Calculated properties

| formula | space group | system | method | remark | result | observed |
|---|---|---|---|---|---|---|
| TiAuAl | P63/mmc | +0.75% biaxial strain in the (10-10) plane | r²SCAN | - | c-axis length 5.797 angstrom; calculated density 9.194 g/cc; mean distance to the closest neighbouring atom 2.662 angstrom; shortest bond length from Al to its first coordination sphere 2.544 angstrom; longest Al bond length in the first coordination shell 2.944 angstrom; lattice strain perpendicular to the (10-10) planes -0.572 % | unstrained TiAuAl (InNi2 type, P63/mmc): a = 4.407, c = 5.829 Å (annealed at 500 C, quenched, X-ray powder diffraction) |
| trigonal PtSn2Te6 | P-3m1, trigonal | - | r2SCAN+rVV10 | doubtful: two programs disagree under rev-vdW-DF2 | c-axis length 18.23 angstrom | - |
| L10 IrNb | - | (100) plane strained biaxially by -1.6% | r²SCAN | - | c-axis length 3.813 angstrom; calculated density 15.21 g/cc; mean distance to the closest neighbouring atom 2.778 angstrom; shortest bond length from Nb to its first coordination sphere 2.778 angstrom; longest Nb bond length in the first coordination shell 2.900 angstrom; lattice strain perpendicular to the (100) planes 1.386 % | unstrained IrNb (L1_0, P4/mmm): density 15.2 g/cm³; unstrained IrNb (P4/mmm): a = 2.848, c = 3.859 Å (diffraction) |
| rhombohedral GaNb4C2 | R-3m, rhombohedral | [11-20] axis strained uniaxially by -1% | r²SCAN | - | c-axis length 35.45 angstrom; calculated density 7.721 g/cc; mean distance to the closest neighbouring atom 2.273 angstrom; shortest bond length from Ga to its first coordination sphere 2.841 angstrom; longest Ga bond length in the first coordination shell 3.137 angstrom; strain averaged over the two transverse directions 0.289 % | - |
| rhombohedral Al4Pt2Ti | R-3m, rhombohedral | (11-20) plane strained biaxially by +1.5% | r²SCAN | - | c-axis length 21.20 angstrom; calculated density 8.089 g/cc; mean distance to the closest neighbouring atom 2.557 angstrom; shortest bond length from Ti to its first coordination sphere 2.724 angstrom; longest Ti bond length in the first coordination shell 3.048 angstrom; lattice strain perpendicular to the (11-20) planes -1.278 % | - |
| tetragonal Ir2SrSi2 | I4/mmm, tetragonal | [100] axis strained uniaxially by +3% | r²SCAN | - | c-axis length 10.38 angstrom; calculated density 9.685 g/cc; mean distance to the closest neighbouring atom 2.562 angstrom; shortest bond length from Ir to its first coordination sphere 2.386 angstrom; longest Ir bond length in the first coordination shell 2.441 angstrom; strain averaged over the two transverse directions -0.884 % | - |
| stannite ZnCu2GeSe4 | - | (100) plane strained biaxially by +2% | r²SCAN | - | c-axis length 11.41 angstrom; calculated density 5.456 g/cc; mean distance to the closest neighbouring atom 2.420 angstrom; shortest bond length from Zn to its first coordination sphere 2.487 angstrom; longest Zn bond length in the first coordination shell 2.487 angstrom; lattice strain perpendicular to the (100) planes -2.384 % | unstrained ZnCu2GeSe4 (stannite, I-42m): density 5.549 g/cm³ (300 K, X-ray); unstrained ZnCu2GeSe4 (I-42m): a = 5.611, c = 11.051 Å (295 K, X-ray powder diffraction) |
| 4Hb-TaS2 | P6_3/mmc, hexagonal | [1-100] axis strained uniaxially by -3% | r2SCAN+D3(BJ) | - | c-axis length 23.90 angstrom; calculated density 7.192 g/cc; mean distance to the closest neighbouring atom 2.442 angstrom; shortest bond length from S to its first coordination sphere 2.442 angstrom; longest S bond length in the first coordination shell 2.472 angstrom; strain averaged over the two transverse directions 0.668 % | unstrained TaS2 (2s, P63/mmc): density 6.93 g/cm³ (x-ray); unstrained TaS2 (4Hb, P63/mmc): a = 3.332, c = 23.62 Å |
| tetragonal CSe2 | P4_2/mnm, tetragonal | - | HSE06+D3 | doubtful: two programs disagree under rVV10 | c-axis length 6.361 angstrom | - |
| ZrRhAl5 | P4/mmm | -2.4% biaxial strain in the (100) plane | r²SCAN | - | c-axis length 6.592 angstrom; calculated density 4.817 g/cc; mean distance to the closest neighbouring atom 2.568 angstrom; shortest bond length from Al to its first coordination sphere 2.445 angstrom; longest Al bond length in the first coordination shell 2.934 angstrom; lattice strain perpendicular to the (100) planes 1.183 % | - |
| CoNi4Ag3 | P4mm | -1.5% biaxial strain in the (100) plane | GGA-PBEsol | - | c-axis length 7.160 angstrom; calculated density 10.16 g/cc; mean distance to the closest neighbouring atom 2.465 angstrom; shortest bond length from Ag to its first coordination sphere 2.554 angstrom; longest Ag bond length in the first coordination shell 2.859 angstrom; lattice strain perpendicular to the (100) planes 1.857 % | - |
| hexagonal LaCmBr3Cl3 | P-6, hexagonal | [11-20] axis strained uniaxially by -1.5% | GGA-PBEsol | - | c-axis length 4.323 angstrom; calculated density 5.685 g/cc; mean distance to the closest neighbouring atom 2.933 angstrom; shortest bond length from La to its first coordination sphere 2.901 angstrom; longest La bond length in the first coordination shell 3.087 angstrom; strain averaged over the two transverse directions 0.401 % | - |
| rhombohedral In4BAs3Sb2 | R3m, rhombohedral | (11-20) plane strained biaxially by +0.5% | r²SCAN | - | c-axis length 53.18 angstrom; calculated density 5.575 g/cc; mean distance to the closest neighbouring atom 2.553 angstrom; shortest bond length from Sb to its first coordination sphere 2.289 angstrom; longest Sb bond length in the first coordination shell 2.855 angstrom; lattice strain perpendicular to the (11-20) planes -0.437 % | - |
| tetragonal CuAg9 | P4/m, tetragonal | (100) plane strained biaxially by -3% | r²SCAN | - | c-axis length 3.921 angstrom; calculated density 10.46 g/cc; mean distance to the closest neighbouring atom 2.765 angstrom; shortest bond length from Ag to its first coordination sphere 2.733 angstrom; longest Ag bond length in the first coordination shell 3.003 angstrom; lattice strain perpendicular to the (100) planes 4.160 % | - |
| tetragonal Sn2Ir2Mg | P4/nmm, tetragonal | - | r²SCAN | - | c-axis length 11.34 angstrom; shortest Ir nearest-neighbor distance 2.561 angstrom | - |
| trigonal SnS2O6 | P-3m1, trigonal | - | r2SCAN+D3(BJ) | doubtful: two programs disagree under rev-vdW-DF2 | c-axis length 5.495 angstrom | - |
| tetragonal Co5NbTi4 | P4/mmm, tetragonal | (100) plane strained biaxially by -0.8% | GGA-PBEsol | - | c-axis length 15.33 angstrom; calculated density 7.572 g/cc; mean distance to the closest neighbouring atom 2.513 angstrom; shortest bond length from Ti to its first coordination sphere 2.446 angstrom; longest Ti bond length in the first coordination shell 2.537 angstrom; lattice strain perpendicular to the (100) planes 1.116 % | - |
| rhombohedral AgCo7Ta4 | R-3m, rhombohedral | [1-100] axis strained uniaxially by -1% | r²SCAN | - | c-axis length 24.74 angstrom; calculated density 12.84 g/cc; mean distance to the closest neighbouring atom 2.506 angstrom; shortest bond length from Co to its first coordination sphere 2.348 angstrom; longest Co bond length in the first coordination shell 2.545 angstrom; strain averaged over the two transverse directions 0.354 % | - |
| Li2TlAsS4 | I-42m | +1% biaxial strain in the (100) plane | HSE | - | c-axis length 8.422 angstrom; calculated density 3.795 g/cc; mean distance to the closest neighbouring atom 2.386 angstrom; shortest bond length from Tl to its first coordination sphere 3.167 angstrom; longest Tl bond length in the first coordination shell 3.449 angstrom; lattice strain perpendicular to the (100) planes -0.856 % | - |
| rhombohedral Al2NP | R3m, rhombohedral | (10-10) plane strained biaxially by +1.6% | r2SCAN+D3(BJ) | - | c-axis length 17.58 angstrom; calculated density 2.717 g/cc; mean distance to the closest neighbouring atom 2.026 angstrom; shortest bond length from N to its first coordination sphere 1.908 angstrom; longest N bond length in the first coordination shell 2.080 angstrom; lattice strain perpendicular to the (10-10) planes -1.041 % | - |
| Pb4GeS2Se3 | R-3m | -0.5% biaxial strain in the (11-20) plane | HSE | - | c-axis length 51.72 angstrom; calculated density 7.512 g/cc; mean distance to the closest neighbouring atom 2.941 angstrom; shortest bond length from S to its first coordination sphere 2.965 angstrom; longest S bond length in the first coordination shell 2.983 angstrom; lattice strain perpendicular to the (11-20) planes 0.352 % | - |
| rhombohedral WMoBa6O12 | R-3, rhombohedral | (10-10) plane strained biaxially by -1% | HSE | - | c-axis length 11.92 angstrom; calculated density 5.934 g/cc; mean distance to the closest neighbouring atom 2.136 angstrom; shortest bond length from Ba to its first coordination sphere 2.609 angstrom; longest Ba bond length in the first coordination shell 2.752 angstrom; lattice strain perpendicular to the (10-10) planes 1.031 % | - |
| tetragonal In2CuCo2 | I4/mmm, tetragonal | [100] axis strained uniaxially by +2.4% | GGA-PBEsol | - | c-axis length 16.18 angstrom; calculated density 9.340 g/cc; mean distance to the closest neighbouring atom 2.609 angstrom; shortest bond length from Co to its first coordination sphere 2.434 angstrom; longest Co bond length in the first coordination shell 3.054 angstrom; strain averaged over the two transverse directions -1.111 % | - |
| trigonal AlAgBaF6 | P312, trigonal | pressurized to 6 GPa | r²SCAN | doubtful: two programs disagree under PBEsol | c-axis length 4.705 angstrom | - |
| Sb2Te3 | R-3m | +1.5% biaxial strain in the (10-10) plane | r2SCAN+D3(BJ) | - | c-axis length 59.79 angstrom; calculated density 6.510 g/cc; mean distance to the closest neighbouring atom 3.008 angstrom; shortest bond length from Sb to its first coordination sphere 2.959 angstrom; longest Sb bond length in the first coordination shell 3.215 angstrom; lattice strain perpendicular to the (10-10) planes -1.332 % | unstrained Sb2Te3 (tetradymite, R-3m): density 6.44 g/cm³ |
| rhombohedral PdF3 | R-3c, rhombohedral | (10-10) plane strained biaxially by +2.4% | r²SCAN | - | c-axis length 14.57 angstrom; calculated density 5.087 g/cc; mean distance to the closest neighbouring atom 2.010 angstrom; shortest bond length from Pd to its first coordination sphere 2.010 angstrom; longest Pd bond length in the first coordination shell 2.024 angstrom; lattice strain perpendicular to the (10-10) planes -2.567 % | unstrained PdF3 (R-3c): a = 5.009, c = 14.118 Å (diffraction) |
| rhombohedral BiAlO3 | R3c | -1% biaxial strain in the (10-10) plane | HSE | - | c-axis length 13.22 angstrom; calculated density 8.615 g/cc; mean distance to the closest neighbouring atom 1.943 angstrom; shortest bond length from Bi to its first coordination sphere 2.256 angstrom; longest Bi bond length in the first coordination shell 2.568 angstrom; lattice strain perpendicular to the (10-10) planes 0.678 % | unstrained BiAlO3 (R3c): a = 5.375, c = 13.391 Å (powder); unstrained BiAlO3 (perovskite, R3c): density 8.201 g/cm³ (from unit-cell volume) |
| rhombohedral H4PbNCl3 | R3, rhombohedral | - | r2SCAN+rVV10 | doubtful: two programs disagree under rev-vdW-DF2 | c-axis length 10.69 angstrom | - |
| Cs2RbNbOF5 | I4mm | -1% biaxial strain in the (100) plane | r²SCAN | - | c-axis length 9.257 angstrom; calculated density 4.476 g/cc; mean distance to the closest neighbouring atom 2.304 angstrom; shortest bond length from O to its first coordination sphere 1.779 angstrom; longest O bond length in the first coordination shell 1.779 angstrom; lattice strain perpendicular to the (100) planes 0.990 % | - |
| tetragonal CoW4Nb5 | P4/mmm, tetragonal | (100) plane strained biaxially by +3% | r²SCAN | not the ground state; doubtful | c-axis length 16.33 angstrom; calculated density 12.36 g/cc; mean distance to the closest neighbouring atom 2.792 angstrom; shortest bond length from W to its first coordination sphere 2.797 angstrom; longest W bond length in the first coordination shell 3.350 angstrom; lattice strain perpendicular to the (100) planes -2.423 % | - |
| tetragonal Nb5Ba2O9 | P4/mmm, tetragonal | (100) plane strained biaxially by +1.5% | r²SCAN | - | c-axis length 12.43 angstrom; calculated density 6.702 g/cc; mean distance to the closest neighbouring atom 2.171 angstrom; shortest bond length from O to its first coordination sphere 1.985 angstrom; longest O bond length in the first coordination shell 2.213 angstrom; lattice strain perpendicular to the (100) planes -0.691 % | unstrained Nb5Ba2O9 (P4/mmm): a = 4.171, c = 12.226 Å (diffraction) |
| monoclinic C10H5F5Fe | P2_1/m, monoclinic | pressurized to 1 GPa | HSE06+D3 | doubtful: two programs disagree under rVV10 | c-axis length 7.040 angstrom; relative change in volume ΔV/V_0 -7.270 % | C10H5F5Fe (P21/m): a = 6.632, b = 10.479, c = 7.011 Å (single crystal, 100 K, single-crystal X-ray diffraction, on the paper's own axes) |